Relaxed structures from a DFT study of Gd on Ta's site in Ta3N5 (Cmcm)

They can include metastable forms and reference structures, such as a clean host or a free molecule. Learned potentials proposed many of the starting structures, and made any amorphous part.

A periodic cell (GdN100Ta59, charge +1, atomic moments summing to 0.7 μB), relaxed in r2SCAN with forces of up to 0.30 eV/Å left:
160
Lattice="5.8084 -5.1308 10.2984 5.8084 -5.1308 -10.2984 13.553 5.1308 0" pbc="T T T"
Ta 15.489 -1.361 -9.693
N 13.56 -1.966 -9.543
N 5.807 -4.777 -9.221
Ta 9.699 -3.07 -7.714
Ta 13.542 -3.111 -7.727
N 11.628 -2.394 -7.725
N 15.475 -2.447 -7.745
Gd 5.842 -3.279 -7.635
N 13.546 -4.652 -6.386
N 9.674 -4.638 -6.381
N 15.546 0.485 -6.373
N 17.399 -2.005 -5.957
N 21.352 -2 -5.968
Ta 19.372 -1.61 -5.991
N 5.823 -4.856 -5.89
N 9.72 -1.989 -5.85
N 13.569 -1.974 -5.91
Ta 9.702 -6.485 -5.785
Ta 7.777 -1.358 -5.762
Ta 11.632 -1.373 -5.752
Ta 15.492 -1.366 -5.774
N 5.823 -1.945 -5.674
Ta 17.408 -3.766 -4.564
Ta 9.705 -3.762 -4.52
Ta 13.56 -3.776 -4.544
N 19.376 -3.024 -4.453
Ta 15.492 1.364 -4.514
Ta 5.824 -3.608 -4.414
N 11.645 -3.174 -4.38
N 15.506 -3.182 -4.401
N 13.546 1.952 -4.406
N 3.853 -3.15 -4.326
N 7.793 -3.149 -4.325
N 9.703 -5.638 -3.948
N 13.56 -5.622 -3.944
N 7.844 -0.45 -3.895
N 11.641 -0.485 -3.919
N 15.496 -0.507 -3.932
N 19.374 -0.211 -3.08
N 11.621 -7.83 -2.615
Ta 9.703 -7.166 -2.578
Ta 13.565 -7.146 -2.576
N 17.442 -2.774 -2.582
N 21.307 -2.771 -2.587
N 9.728 -2.707 -2.566
N 13.583 -2.713 -2.581
Ta 3.847 -1.975 -2.562
Ta 7.813 -1.973 -2.561
Ta 11.647 -2.03 -2.574
Ta 15.498 -2.049 -2.585
N 11.603 2.416 -2.583
N 15.475 2.41 -2.571
Ta 13.544 3.085 -2.576
N 5.826 -2.533 -2.517
Ta 19.375 -2.16 -2.546
N 19.377 -0.254 -1.723
N 9.658 -5.628 -1.247
N 13.589 -5.621 -1.245
N 17.466 -5.6 -1.234
N 21.263 -5.599 -1.226
N 3.865 -0.467 -1.198
N 7.804 -0.464 -1.2
N 11.626 -0.503 -1.234
N 15.516 -0.511 -1.244
N 9.694 -8.313 -0.782
N 13.56 -8.303 -0.788
N 3.866 -3.162 -0.776
N 11.64 -3.178 -0.762
N 15.503 -3.178 -0.762
N 7.786 -3.148 -0.763
N 13.549 1.909 -0.797
N 9.679 1.98 -0.774
N 19.368 -3.052 -0.684
Ta 15.506 1.346 -0.656
Ta 11.635 -8.935 -0.635
Ta 9.704 -3.792 -0.632
Ta 13.563 -3.798 -0.623
Ta 17.414 -3.767 -0.603
Ta 21.34 -3.752 -0.596
Ta 5.827 -3.573 -0.569
Ta 11.598 1.348 -0.648
Ta 7.75 1.387 -0.615
Ta 13.551 3.685 0.529
Ta 9.737 -6.514 0.642
Ta 13.538 -6.521 0.646
Ta 17.43 -6.505 0.607
Ta 7.796 -1.352 0.625
Ta 11.631 -1.394 0.603
Ta 15.486 -1.391 0.598
Ta 3.855 -1.334 0.62
N 11.634 -7.102 0.657
N 15.514 -7.12 0.72
N 5.823 -1.965 0.728
N 21.318 -1.976 0.739
N 11.607 3.127 0.739
N 15.503 3.133 0.743
N 9.7 -1.971 0.765
N 13.562 -1.972 0.763
N 17.415 -1.971 0.77
Ta 19.378 -1.502 0.82
N 5.829 -4.695 1.072
N 13.544 -4.651 1.217
N 17.413 -4.655 1.228
N 9.733 -4.65 1.215
N 21.363 -4.647 1.236
N 3.847 0.496 1.244
N 7.741 0.491 1.233
N 11.58 0.459 1.203
N 15.512 0.457 1.198
N 3.914 -2.479 2.533
Ta 11.547 1.971 2.521
Ta 15.574 1.964 2.521
N 13.56 2.63 2.518
N 9.608 -7.41 2.607
N 13.678 -7.378 2.603
Ta 5.839 -3.166 2.583
Ta 9.695 -3.132 2.569
Ta 13.538 -3.133 2.57
Ta 17.361 -3.139 2.591
Ta 21.363 -3.1 2.6
N 7.752 -2.459 2.553
N 15.481 -2.461 2.575
N 11.623 -2.438 2.573
N 19.368 -2.421 2.559
N 5.832 -4.673 3.88
N 17.406 -4.655 3.924
N 9.705 -4.647 3.932
N 13.546 -4.642 3.934
N 11.603 0.465 3.906
N 15.522 0.464 3.906
N 5.82 -1.993 4.345
N 9.686 -1.965 4.374
N 13.559 -1.961 4.375
N 17.43 -1.98 4.374
N 21.28 -1.991 4.428
Ta 9.679 -6.491 4.542
Ta 7.76 -1.373 4.519
Ta 11.626 -1.381 4.522
Ta 15.486 -1.378 4.535
Ta 19.361 -1.383 4.578
Ta 5.829 -3.758 5.749
Ta 15.541 1.372 5.736
Ta 9.684 -3.756 5.774
Ta 13.565 -3.758 5.776
Ta 17.422 -3.769 5.774
N 3.886 -3.179 5.886
N 7.75 -3.156 5.89
N 11.624 -3.156 5.907
N 15.494 -3.141 5.907
N 19.356 -0.482 6.35
N 9.602 -5.584 6.401
N 11.659 -0.471 6.364
N 15.474 -0.466 6.367
N 9.691 -2.686 7.717
N 13.56 -2.687 7.72
Ta 11.63 -2.009 7.714
Ta 15.483 -2.005 7.72
N 19.369 -0.523 8.979
N 11.63 -3.155 9.519
Ta 9.685 -3.733 9.686

A periodic cell (GdN100Ta59, charge +2), relaxed in r2SCAN with forces of up to 0.37 eV/Å left:
160
Lattice="5.8084 -5.1308 10.2984 5.8084 -5.1308 -10.2984 13.553 5.1308 0" pbc="T T T"
Ta 15.487 -1.363 -9.693
N 13.558 -1.968 -9.542
N 5.8 -4.775 -9.216
Ta 9.704 -3.066 -7.71
Ta 13.546 -3.104 -7.72
N 11.63 -2.388 -7.723
N 15.477 -2.438 -7.745
Gd 5.847 -3.275 -7.645
N 9.686 -4.634 -6.378
N 13.548 -4.649 -6.385
N 15.549 0.486 -6.369
N 17.404 -2 -5.957
N 21.352 -1.992 -5.969
Ta 19.373 -1.597 -5.991
N 5.828 -4.841 -5.859
N 13.573 -1.97 -5.909
Ta 9.702 -6.479 -5.782
N 9.727 -1.987 -5.844
Ta 15.497 -1.364 -5.771
Ta 7.804 -1.338 -5.773
N 5.825 -1.91 -5.688
Ta 11.641 -1.368 -5.748
Ta 17.407 -3.77 -4.577
Ta 9.72 -3.762 -4.515
Ta 13.566 -3.774 -4.543
Ta 5.827 -3.499 -4.459
N 19.378 -3.03 -4.459
Ta 15.485 1.362 -4.509
N 11.653 -3.169 -4.379
N 15.51 -3.179 -4.4
N 13.542 1.956 -4.405
N 3.848 -3.16 -4.317
N 7.803 -3.158 -4.315
N 9.704 -5.638 -3.944
N 13.564 -5.62 -3.943
N 11.645 -0.482 -3.917
N 15.497 -0.506 -3.928
N 7.853 -0.448 -3.897
N 19.369 -0.198 -3.064
N 11.624 -7.83 -2.617
Ta 9.713 -7.169 -2.576
Ta 13.564 -7.143 -2.574
N 17.448 -2.761 -2.582
N 9.735 -2.702 -2.565
N 13.586 -2.711 -2.58
N 21.306 -2.75 -2.585
Ta 15.494 -2.052 -2.583
Ta 3.839 -1.971 -2.562
Ta 7.824 -1.967 -2.56
Ta 11.652 -2.025 -2.571
N 11.598 2.42 -2.584
N 15.47 2.414 -2.573
Ta 13.541 3.086 -2.575
N 5.827 -2.521 -2.52
Ta 19.378 -2.215 -2.548
N 19.383 -0.223 -1.809
N 9.666 -5.629 -1.246
N 13.592 -5.62 -1.244
N 17.468 -5.598 -1.232
N 21.258 -5.592 -1.225
N 3.854 -0.471 -1.19
N 7.817 -0.464 -1.193
N 11.625 -0.499 -1.233
N 15.519 -0.512 -1.244
N 9.696 -8.313 -0.782
N 13.558 -8.301 -0.787
N 3.864 -3.188 -0.791
N 7.793 -3.167 -0.773
N 11.647 -3.173 -0.761
N 15.507 -3.176 -0.759
N 13.544 1.916 -0.801
N 9.678 1.991 -0.773
N 19.369 -3.045 -0.676
Ta 15.497 1.343 -0.658
Ta 11.636 -8.935 -0.627
Ta 9.715 -3.793 -0.633
Ta 13.567 -3.798 -0.622
Ta 17.412 -3.77 -0.588
Ta 21.346 -3.752 -0.579
Ta 7.752 1.394 -0.616
Ta 11.596 1.352 -0.648
Ta 5.829 -3.477 -0.518
Ta 13.548 3.69 0.529
Ta 9.741 -6.511 0.643
Ta 13.539 -6.519 0.646
Ta 17.428 -6.508 0.61
Ta 11.639 -1.388 0.602
Ta 15.489 -1.387 0.6
Ta 3.836 -1.314 0.635
Ta 7.818 -1.333 0.637
N 11.636 -7.097 0.658
N 15.513 -7.126 0.72
N 21.321 -1.969 0.744
N 5.824 -1.93 0.737
N 11.607 3.132 0.736
N 15.5 3.136 0.736
N 9.706 -1.97 0.76
N 13.567 -1.97 0.763
N 17.418 -1.966 0.776
Ta 19.381 -1.508 0.858
N 5.83 -4.69 1.047
N 17.406 -4.656 1.232
N 9.743 -4.648 1.216
N 13.546 -4.649 1.219
N 21.373 -4.646 1.239
N 7.757 0.498 1.238
N 11.585 0.463 1.204
N 15.501 0.461 1.198
N 3.83 0.503 1.252
N 3.916 -2.48 2.529
N 7.751 -2.457 2.55
Ta 11.551 1.976 2.516
Ta 15.573 1.966 2.518
N 13.561 2.637 2.519
N 9.608 -7.412 2.611
N 13.683 -7.372 2.607
Ta 5.838 -3.174 2.609
Ta 9.694 -3.128 2.565
Ta 13.539 -3.125 2.565
Ta 17.356 -3.141 2.6
Ta 21.369 -3.107 2.609
N 15.482 -2.455 2.577
N 11.623 -2.437 2.572
N 19.372 -2.436 2.581
N 5.834 -4.678 3.879
N 17.402 -4.654 3.927
N 9.689 -4.641 3.928
N 13.561 -4.634 3.932
N 11.598 0.466 3.902
N 15.53 0.468 3.905
N 5.82 -1.993 4.346
N 9.685 -1.968 4.375
N 13.559 -1.962 4.375
N 17.426 -1.976 4.375
N 21.279 -1.988 4.433
Ta 9.656 -6.472 4.533
Ta 7.764 -1.37 4.521
Ta 11.625 -1.383 4.52
Ta 15.484 -1.378 4.538
Ta 19.355 -1.386 4.585
Ta 15.545 1.372 5.724
Ta 5.831 -3.754 5.757
Ta 13.566 -3.751 5.781
Ta 17.417 -3.767 5.777
Ta 9.682 -3.749 5.779
N 3.887 -3.177 5.889
N 7.75 -3.152 5.891
N 11.624 -3.154 5.907
N 15.491 -3.133 5.906
N 19.352 -0.478 6.348
N 9.598 -5.583 6.396
N 11.661 -0.47 6.364
N 15.47 -0.459 6.368
N 9.691 -2.69 7.72
N 13.559 -2.687 7.722
Ta 11.631 -2.005 7.714
Ta 15.483 -1.997 7.72
N 19.372 -0.52 8.982
N 11.63 -3.153 9.521
Ta 9.683 -3.726 9.681

A periodic cell (GdN50Ta29, charge +2), relaxed in r2SCAN with forces of up to 0.98 eV/Å left:
80
Lattice="0 -10.2616 0 0 0 10.2984 -9.6807 -5.1308 0" pbc="T T T"
Ta -3.884 -11.601 0.604
N -0.003 -7.087 0.625
Ta -5.791 -6.47 0.603
N -5.794 -12.23 0.722
Ta -7.711 -11.63 0.657
N -3.886 -7.105 0.714
Ta -1.962 -6.497 0.661
N -0.001 -9.978 0.775
N -7.706 -7.118 0.786
Ta -9.676 -6.729 0.782
N -1.973 -1.983 0.787
N -7.701 -9.781 1.236
N -3.861 -9.762 1.224
N -5.833 -4.63 1.22
N -1.978 -4.648 1.235
N -7.67 -12.568 2.574
Gd -0.008 -8.533 2.572
Ta -7.611 -8.272 2.573
Ta -3.861 -8.232 2.575
N -9.68 -7.604 2.576
N -5.769 -7.544 2.573
N -2.022 -7.429 2.574
Ta -5.836 -3.102 2.574
Ta -2.082 -3.138 2.572
N -3.915 -2.425 2.573
N -7.697 -9.78 3.913
N -3.856 -9.762 3.926
N -5.828 -4.631 3.929
N -1.966 -4.646 3.915
N -9.676 -15.108 4.377
N -5.795 -12.231 4.424
N -7.708 -7.118 4.361
N -3.888 -7.104 4.431
Ta -9.679 -6.726 4.375
N -1.975 -1.982 4.36
Ta -7.714 -11.628 4.494
Ta -3.886 -11.602 4.546
N -0.004 -7.088 4.52
Ta -5.794 -6.47 4.548
Ta -1.963 -6.493 4.488
Ta -1.993 -3.765 5.75
Ta -7.692 -8.898 5.751
Ta -3.88 -8.877 5.77
Ta -0.007 -8.62 5.786
Ta -5.811 -3.748 5.778
N -5.811 -8.285 5.922
N -9.679 -8.201 5.851
N -3.872 -3.157 5.917
N -7.713 -13.402 5.955
N -1.969 -8.279 5.963
N -7.713 -10.714 6.365
N -3.859 -10.737 6.376
N -5.831 -5.605 6.379
N -1.985 -5.581 6.365
N -9.679 -5.362 7.095
N -5.776 -12.926 7.724
N -9.679 -12.785 7.725
Ta -3.869 -12.268 7.724
Ta -7.689 -12.21 7.726
N -7.75 -7.888 7.723
N -3.904 -7.796 7.724
Ta -9.675 -7.367 7.726
Ta -5.795 -7.142 7.724
Ta -1.978 -7.077 7.726
N -1.931 -2.736 7.723
N -9.664 -5.365 8.357
N -7.705 -10.713 9.082
N -3.856 -10.738 9.069
N -5.823 -5.606 9.066
N -1.978 -5.581 9.083
N -7.714 -13.406 9.492
N -5.811 -8.284 9.528
N -1.968 -8.284 9.483
N -3.872 -3.158 9.531
N 0 -3.072 9.598
Ta -7.693 -8.896 9.693
Ta -3.882 -8.877 9.675
Ta -0.008 -8.623 9.665
Ta -1.997 -3.764 9.697
Ta -5.812 -3.75 9.666

A periodic cell (GdN100Ta59, charge +2), relaxed in r2SCAN with forces of up to 0.31 eV/Å left:
160
Lattice="5.8084 -5.1308 10.2984 5.8084 -5.1308 -10.2984 13.553 5.1308 0" pbc="T T T"
Ta 15.497 -1.363 -9.675
N 5.826 -4.841 -9.588
N 13.573 -1.97 -9.538
Ta 9.703 -3.066 -7.738
Ta 13.546 -3.104 -7.727
N 11.63 -2.388 -7.724
N 15.477 -2.438 -7.702
N 9.636 -4.627 -6.4
N 13.565 -4.633 -6.387
N 15.564 0.485 -6.388
N 5.807 -4.776 -6.231
N 9.704 -1.995 -5.869
N 13.558 -1.968 -5.905
N 17.414 -1.999 -5.885
N 21.307 -1.995 -5.885
Ta 9.643 -6.444 -5.783
N 5.827 -1.968 -5.806
Ta 7.729 -1.388 -5.794
Ta 11.619 -1.377 -5.758
Ta 15.487 -1.363 -5.755
Ta 19.355 -1.442 -5.677
Ta 15.537 1.378 -4.57
Ta 5.828 -3.804 -4.52
Ta 17.404 -3.78 -4.501
Ta 9.684 -3.727 -4.532
Ta 13.561 -3.737 -4.532
N 3.887 -3.183 -4.367
N 7.75 -3.17 -4.361
N 11.63 -3.152 -4.371
N 15.487 -3.14 -4.376
N 19.352 -3.215 -4.348
N 9.663 -5.601 -3.958
N 13.624 -5.595 -3.956
N 7.783 -0.488 -3.904
N 11.66 -0.467 -3.916
N 15.449 -0.461 -3.924
N 19.367 -0.52 -3.833
N 11.635 -7.652 -2.629
Ta 9.646 -7.102 -2.587
Ta 13.631 -7.098 -2.588
N 9.691 -2.69 -2.57
N 13.559 -2.688 -2.572
N 17.407 -2.711 -2.565
N 21.278 -2.717 -2.576
Ta 3.904 -2.038 -2.573
Ta 7.756 -2.012 -2.574
Ta 11.63 -2.005 -2.564
Ta 15.483 -1.997 -2.57
Ta 19.349 -2.043 -2.573
N 11.639 2.37 -2.566
N 15.497 2.38 -2.564
Ta 13.569 2.916 -2.601
N 5.816 -2.699 -2.532
N 13.66 -5.579 -1.251
N 9.596 -5.584 -1.246
N 17.453 -5.612 -1.232
N 21.303 -5.636 -1.221
N 3.897 -0.507 -1.204
N 7.756 -0.49 -1.205
N 11.661 -0.47 -1.214
N 15.469 -0.46 -1.219
N 19.353 -0.478 -1.198
N 9.656 -8.292 -0.831
N 13.611 -8.288 -0.833
N 11.623 -3.154 -0.757
N 15.49 -3.133 -0.756
Ta 11.636 -8.631 -0.69
N 3.886 -3.177 -0.739
N 7.75 -3.152 -0.741
N 19.349 -3.173 -0.745
N 9.701 1.952 -0.748
N 13.569 2.099 -0.689
Ta 5.83 -3.753 -0.607
Ta 13.564 -3.751 -0.631
Ta 17.416 -3.767 -0.628
Ta 21.292 -3.769 -0.64
Ta 9.681 -3.749 -0.629
Ta 7.756 1.357 -0.605
Ta 11.597 1.361 -0.571
Ta 15.544 1.372 -0.574
N 11.634 -7.042 0.539
Ta 9.656 -6.472 0.616
Ta 13.612 -6.47 0.625
Ta 17.45 -6.499 0.6
Ta 7.764 -1.37 0.629
Ta 11.625 -1.383 0.63
Ta 15.484 -1.378 0.612
Ta 19.355 -1.385 0.565
Ta 3.893 -1.348 0.634
N 15.535 -7.117 0.696
N 21.279 -1.987 0.717
N 5.82 -1.992 0.804
N 9.685 -1.969 0.775
N 13.558 -1.962 0.775
N 17.425 -1.976 0.774
N 11.595 3.132 0.807
N 15.544 3.139 0.819
Ta 13.565 3.533 0.842
N 17.402 -4.654 1.222
N 9.69 -4.642 1.222
N 13.561 -4.635 1.218
N 21.357 -4.644 1.221
N 3.877 0.497 1.23
N 7.738 0.481 1.236
N 11.596 0.466 1.248
N 15.53 0.468 1.245
N 5.832 -4.677 1.271
Gd 11.654 -8.408 2.497
N 9.608 -7.413 2.539
N 13.682 -7.372 2.544
Ta 5.837 -3.172 2.541
Ta 17.355 -3.141 2.549
Ta 21.368 -3.106 2.541
Ta 9.693 -3.129 2.584
Ta 13.537 -3.126 2.585
N 3.915 -2.479 2.621
N 7.75 -2.458 2.6
N 15.481 -2.455 2.573
N 11.622 -2.436 2.578
N 19.37 -2.435 2.568
Ta 11.551 1.977 2.633
Ta 15.572 1.966 2.631
N 13.561 2.636 2.63
N 17.406 -4.655 3.918
N 9.743 -4.649 3.933
N 13.544 -4.649 3.931
N 11.584 0.463 3.946
N 15.5 0.461 3.952
N 5.829 -4.69 4.103
Ta 19.38 -1.509 4.292
N 9.704 -1.971 4.39
N 13.566 -1.97 4.387
N 17.416 -1.967 4.373
N 21.321 -1.97 4.405
N 5.822 -1.93 4.413
Ta 9.74 -6.512 4.505
Ta 11.637 -1.388 4.548
Ta 7.816 -1.333 4.513
Ta 15.488 -1.388 4.55
Ta 17.413 -3.77 5.737
Ta 5.828 -3.478 5.668
Ta 9.715 -3.793 5.783
Ta 13.567 -3.797 5.772
N 19.369 -3.045 5.826
Ta 15.497 1.343 5.808
N 3.862 -3.185 5.94
N 7.792 -3.168 5.923
N 11.646 -3.173 5.912
N 15.507 -3.176 5.91
N 9.663 -5.63 6.395
N 11.623 -0.499 6.383
N 15.52 -0.511 6.394
N 19.373 -0.223 6.96
N 9.735 -2.702 7.714
N 13.586 -2.711 7.729
Ta 15.493 -2.052 7.733
Ta 11.652 -2.025 7.721
N 19.383 -0.198 8.214
N 11.652 -3.169 9.529
Ta 9.72 -3.762 9.665

A periodic cell (GdN50Ta29, charge +1, atomic moments summing to 0.7 μB), relaxed in r2SCAN with forces of up to 0.84 eV/Å left:
80
Lattice="0 -10.2616 0 0 0 10.2984 -9.6807 -5.1308 0" pbc="T T T"
Ta -3.888 -11.641 0.618
N -0.005 -7.132 0.631
Ta -5.79 -6.509 0.617
N -5.798 -12.266 0.738
Ta -7.736 -11.675 0.658
N -3.886 -7.139 0.73
Ta -1.941 -6.541 0.661
N 0.001 -10.011 0.841
N -7.709 -7.148 0.803
Ta -9.676 -6.757 0.787
N -1.972 -2.014 0.804
N -7.703 -9.819 1.244
N -3.858 -9.799 1.237
N -5.84 -4.666 1.234
N -1.972 -4.685 1.242
N -7.672 -12.591 2.589
Gd -0.012 -8.527 2.591
Ta -7.613 -8.323 2.583
Ta -3.861 -8.256 2.587
N -5.772 -7.584 2.586
N -2.026 -7.448 2.587
Ta -2.084 -3.189 2.583
Ta -5.84 -3.128 2.587
N -3.917 -2.466 2.587
N -0.002 -2.525 2.584
N -7.714 -9.816 3.934
N -3.852 -9.797 3.937
N -5.839 -4.666 3.942
N -1.959 -4.683 3.935
N -9.676 -15.145 4.348
N -5.8 -12.265 4.434
N -7.711 -7.152 4.367
N -3.888 -7.138 4.439
N -1.976 -2.015 4.368
Ta 0 -1.63 4.388
Ta -7.74 -11.672 4.524
N -0.006 -7.135 4.55
Ta -1.942 -6.537 4.517
Ta -3.891 -11.64 4.559
Ta -5.795 -6.508 4.561
Ta -7.703 -8.93 5.772
Ta -3.877 -8.91 5.783
Ta -0.011 -8.76 5.835
Ta -5.818 -3.78 5.788
Ta -1.986 -3.795 5.773
N -5.812 -8.32 5.932
N -3.873 -3.191 5.929
N 0 -3.095 5.868
N -7.721 -13.429 5.962
N -1.966 -8.305 5.968
N -3.865 -10.771 6.388
N -7.722 -10.745 6.388
N -5.824 -5.64 6.392
N -1.98 -5.613 6.385
N -0.003 -0.269 7.065
N -5.778 -12.969 7.738
Ta -7.7 -12.254 7.741
Ta -3.865 -12.306 7.737
N -7.75 -7.928 7.737
N -3.904 -7.838 7.738
N 0 -7.696 7.738
Ta -9.675 -7.329 7.739
Ta -5.804 -7.179 7.737
Ta -1.973 -7.12 7.739
N -1.933 -2.784 7.736
N -9.676 -5.407 8.432
N -3.861 -10.772 9.084
N -7.723 -10.746 9.088
N -5.818 -5.641 9.081
N -1.968 -5.614 9.086
N -7.72 -13.432 9.515
N -5.814 -8.321 9.543
N -1.964 -8.306 9.507
N -3.871 -3.194 9.545
Ta -0.011 -8.76 9.649
N -0.001 -3.097 9.607
Ta -7.705 -8.928 9.699
Ta -3.879 -8.908 9.687
Ta -5.816 -3.782 9.68
Ta -1.987 -3.799 9.698

A periodic cell (GdN100Ta59, charge +1, atomic moments summing to 0.7 μB), relaxed in r2SCAN with forces of up to 0.33 eV/Å left:
160
Lattice="5.8084 -5.1308 10.2984 5.8084 -5.1308 -10.2984 13.553 5.1308 0" pbc="T T T"
Ta 15.492 -1.365 -9.674
N 5.823 -4.856 -9.558
N 13.569 -1.973 -9.538
Ta 9.699 -3.07 -7.734
Ta 13.542 -3.11 -7.721
N 11.628 -2.393 -7.723
N 15.475 -2.447 -7.703
N 9.654 -4.634 -6.393
N 13.551 -4.639 -6.383
N 15.554 0.484 -6.385
N 5.811 -4.777 -6.226
N 9.705 -1.989 -5.869
N 13.559 -1.966 -5.904
N 17.414 -2.003 -5.888
N 21.311 -1.998 -5.892
Ta 9.663 -6.465 -5.769
N 5.825 -1.972 -5.807
Ta 7.729 -1.39 -5.795
Ta 11.621 -1.374 -5.755
Ta 15.488 -1.36 -5.754
Ta 19.359 -1.446 -5.679
Ta 15.533 1.38 -4.553
Ta 5.827 -3.804 -4.514
Ta 17.406 -3.783 -4.501
Ta 9.686 -3.733 -4.537
Ta 13.558 -3.743 -4.535
N 3.886 -3.181 -4.367
N 7.752 -3.171 -4.361
N 11.63 -3.154 -4.37
N 15.487 -3.15 -4.375
N 19.357 -3.221 -4.352
N 9.673 -5.597 -3.95
N 13.611 -5.594 -3.949
N 7.78 -0.489 -3.904
N 11.657 -0.469 -3.915
N 15.454 -0.468 -3.924
N 19.367 -0.522 -3.83
N 11.634 -7.663 -2.632
Ta 9.655 -7.105 -2.587
Ta 13.621 -7.103 -2.587
N 9.69 -2.685 -2.567
N 13.559 -2.687 -2.571
N 17.411 -2.715 -2.566
N 21.282 -2.721 -2.578
Ta 3.895 -2.034 -2.571
Ta 7.757 -2.014 -2.573
Ta 11.63 -2.009 -2.564
Ta 15.482 -2.004 -2.57
Ta 19.352 -2.044 -2.573
N 11.633 2.357 -2.566
N 15.498 2.359 -2.563
Ta 13.567 2.971 -2.603
N 5.812 -2.698 -2.534
N 9.6 -5.583 -1.252
N 13.653 -5.581 -1.254
N 17.45 -5.616 -1.23
N 21.303 -5.637 -1.218
N 3.896 -0.506 -1.201
N 7.752 -0.49 -1.205
N 11.66 -0.471 -1.215
N 15.474 -0.466 -1.218
N 19.356 -0.48 -1.2
N 9.661 -8.281 -0.823
N 13.601 -8.28 -0.824
N 11.624 -3.156 -0.758
N 15.493 -3.141 -0.757
Ta 11.632 -8.739 -0.735
N 3.886 -3.179 -0.737
N 7.749 -3.155 -0.74
N 19.354 -3.178 -0.743
N 9.697 1.95 -0.747
N 13.568 2.107 -0.696
Ta 5.829 -3.757 -0.6
Ta 9.683 -3.755 -0.625
Ta 13.565 -3.757 -0.626
Ta 17.421 -3.768 -0.625
Ta 21.3 -3.766 -0.636
Ta 7.751 1.356 -0.606
Ta 11.599 1.365 -0.586
Ta 15.541 1.372 -0.587
N 11.632 -7.075 0.525
Ta 9.68 -6.49 0.607
Ta 13.586 -6.488 0.614
Ta 17.441 -6.503 0.603
Ta 3.894 -1.353 0.636
Ta 7.761 -1.372 0.63
Ta 11.626 -1.38 0.627
Ta 15.486 -1.378 0.615
Ta 19.361 -1.382 0.571
N 15.529 -7.119 0.701
N 21.28 -1.99 0.721
N 5.819 -1.992 0.805
N 9.686 -1.965 0.775
N 13.559 -1.961 0.774
N 17.43 -1.979 0.775
N 11.591 3.127 0.807
N 15.544 3.131 0.818
Ta 13.564 3.521 0.842
N 17.405 -4.655 1.225
N 9.705 -4.646 1.218
N 13.546 -4.641 1.215
N 21.355 -4.644 1.224
N 3.865 0.494 1.231
N 7.737 0.48 1.237
N 11.603 0.466 1.243
N 15.522 0.464 1.243
N 5.831 -4.673 1.269
Gd 11.65 -8.41 2.485
N 9.608 -7.41 2.542
N 13.678 -7.378 2.547
Ta 21.363 -3.099 2.549
Ta 5.838 -3.165 2.566
Ta 9.695 -3.131 2.58
Ta 13.537 -3.132 2.58
Ta 17.361 -3.139 2.558
N 3.914 -2.478 2.617
N 7.752 -2.458 2.596
N 15.481 -2.46 2.574
N 11.623 -2.438 2.577
N 19.368 -2.42 2.591
Ta 11.547 1.971 2.628
Ta 15.574 1.964 2.628
N 13.56 2.63 2.631
N 13.544 -4.651 3.932
N 17.413 -4.654 3.921
N 9.732 -4.649 3.934
N 11.581 0.459 3.947
N 15.511 0.458 3.951
N 5.828 -4.694 4.077
Ta 19.377 -1.5 4.33
N 5.822 -1.965 4.422
N 9.699 -1.97 4.385
N 13.562 -1.972 4.387
N 17.415 -1.971 4.379
N 21.317 -1.976 4.41
Ta 9.737 -6.513 4.506
Ta 7.795 -1.351 4.524
Ta 11.63 -1.394 4.547
Ta 15.485 -1.391 4.552
Ta 5.827 -3.573 5.718
Ta 9.704 -3.791 5.782
Ta 13.563 -3.798 5.772
Ta 17.415 -3.766 5.752
N 19.368 -3.051 5.833
Ta 15.506 1.346 5.806
N 3.865 -3.161 5.926
N 11.64 -3.177 5.912
N 15.503 -3.177 5.912
N 7.786 -3.147 5.913
N 9.657 -5.628 6.396
N 11.625 -0.502 6.384
N 15.518 -0.511 6.393
N 19.374 -0.254 6.872
N 9.727 -2.706 7.716
N 13.583 -2.712 7.73
Ta 11.647 -2.03 7.724
Ta 15.498 -2.049 7.735
N 19.377 -0.212 8.23
N 11.645 -3.173 9.53
Ta 9.705 -3.761 9.669
